First-principles data

Cd4SSe2Te (space group R3m) / r2SCAN meta-GGA / V/N 23.5 A^3/atom
Zn2GaAl2 (space group I4/mmm) / DFT (PBEsol) / V/N 17.4 A^3/atom
monoclinic LuBrI2 (space group P2_1/m), +0.75% (010) biaxial strain / rVV10 / V/N 36.8 A^3/atom
MgCdZn2S4 (space group I-42m), -0.75% uniaxial strain along [110] / PET-OMAD-S+D3(BJ) (machine-learned potential) / V/N 20.6 A^3/atom
Cd4SnSe5 (space group I4/mmm) / HSE06 hybrid DFT / V/N 23.8 A^3/atom
trigonal Al2C (space group P-3m1) / r2SCAN+rVV10 / V/N 14.3 A^3/atom
hexagonal Ca2NI (space group P6_3/mmc) / r2SCAN meta-GGA / V/N 22.7 A^3/atom
rhombohedral HfPbO3 (space group R3m) / optB88-vdW / V/N 14.5 A^3/atom; vs measured: HfPbO3 (Pbam): volume = 14.10 Å³/atom (100 K, diffraction)
CrAl2 (space group P6/mmm) / r2SCAN meta-GGA / V/N 13.5 A^3/atom
CdZn4S5 (space group R3m) / HSE06 hybrid DFT / V/N 21.0 A^3/atom
monoclinic SiC (space group C2/m) / r2SCAN meta-GGA / V/N 10.8 A^3/atom; vs measured: SiC (R3m): volume = 10.36 Å³/atom (diffraction)
tetragonal Ta2NbZrGe2 (space group P4mm) / PET-OMAD-S (machine-learned potential) / V/N 17.5 A^3/atom
monoclinic AgYCaSrSe4 (space group P2/m) / SevenNet-l3i5 (machine-learned potential) / V/N 26.7 A^3/atom
orthorhombic Ga3Cd2LiSc6 (space group Immm) / PET-OMAD-S (machine-learned potential) / V/N 19.3 A^3/atom
orthorhombic NiLaSi (space group Fdd2) / HSE06 hybrid DFT / V/N 20.3 A^3/atom
tetragonal ZnZr2La (space group P4/mmm) / AM05 / V/N 22.2 A^3/atom
orthorhombic Si4C3Ge (space group Pmm2), +1% (001) biaxial strain / r2SCAN meta-GGA / V/N 12.5 A^3/atom
trigonal Mg2SrP2 (space group P-3m1), +0.8% strain applied along the [0001] axis / DFT (PBEsol) / V/N 22.9 A^3/atom
triclinic GaInAg2SeTe3 (space group P1), under 4 GPa / HSE06 hybrid DFT / V/N 28.7 A^3/atom
cubic TaGe (space group P2_13) / LAK / V/N 17.2 A^3/atom
monoclinic CrVNb4C2N4 (space group Cm) / DFT (PBEsol) / V/N 10.0 A^3/atom
ScCu3AuSn (space group R3m) / GAM (remark: doubtful: it relaxed to a cell whose proportions differ from the given one's by over 8%) / V/N 16.9 A^3/atom
B2 AlPd (space group Pm-3m) / r2SCAN+rVV10 / V/N 14.1 A^3/atom
monoclinic Pd2RbK3O4 (space group Cm) / DFT (PBEsol) / V/N 16.3 A^3/atom
C4O6 (space group P21/c) / r2SCAN+D4 / V/N 11.0 A^3/atom
L12 Mn3Ge (space group Pm-3m), +2.4% strain applied along the [001] axis / CHGNet 0.3.0 (machine-learned potential) / V/N 12.2 A^3/atom
MnRh2Ga (space group Fm-3m), -1.5% uniaxial strain along [001] / r2SCAN+rVV10 / V/N 13.4 A^3/atom
orthorhombic Al2InNP2 (space group Imm2), under 4 GPa / DFT (PBEsol) / V/N 17.5 A^3/atom
rhombohedral Al3CoTa2 (space group R-3m), under 7.5 GPa / EAM (force field) (remark: doubtful: it relaxed to a cell whose proportions differ from the given one's by over 8%) / V/N 15.1 A^3/atom
tetragonal ZnMn2Sc3 (space group P4/mmm) / MACE-MPA-0 (machine-learned potential) / V/N 18.2 A^3/atom
Ag2ZnSiS4 (space group Pc) / r2SCAN meta-GGA / V/N 20.8 A^3/atom
rhombohedral Mg2Cd3Se2Te3 (space group R3m) / MACE-MPA-0+D3(BJ) (machine-learned potential) / V/N 31.8 A^3/atom